Q: What does hybrid DFT (HSE06) give for ilmenite-type MgGeO3 [R-3] (-3% uniaxial strain along [0001], other dimensions held)?
A: The calculated energy band gap is 6.1 eV.
Experimentally, unstrained MgGeO3 (Pbca) has an optical gap of 5.68 eV (polycrystal, 295 K, diffuse reflectance).